Computed values

Mg1 Pd1 Si2 Sr1 (space group I-4m2, No. 119)
functional: HISS+SOC
theoretical band gap: 0.00 eV

Co3 Si2 (space group R-3m, No. 166), using the Co3Ge2 cell parameters
functional: HSE06
theoretical band gap: 0.00 eV

Pd2 Ta3 (space group I4/mmm, No. 139), +2% (001) biaxial strain, out-of-plane dimension fixed
functional: HSE06
theoretical band gap: 0.00 eV

hexagonal barium bromide, under uniaxial strain of -1.5% in the [1-100] direction
functional: GW (G₀W₀@r²SCAN)
theoretical band gap: 6.10 eV

GeSe2 (space group Pbcn)
functional: HSE06
theoretical band gap: 0.00 eV
experiment: GeSe2 (P21/c): band gap = 2.74 eV (at an unstated temperature)

LiBS2 (lithium metathioborate) (space group I-42d, No. 122)
functional: vdW-DF2
theoretical band gap: 2.86 eV

Cr4Pd (space group Fmmm)
functional: HSE06
theoretical band gap: 0.00 eV

Cu1 Nb1 Ru1 (space group P63/mmc, No. 194), using the NbRuIr cell parameters
functional: HSE06
theoretical band gap: 0.00 eV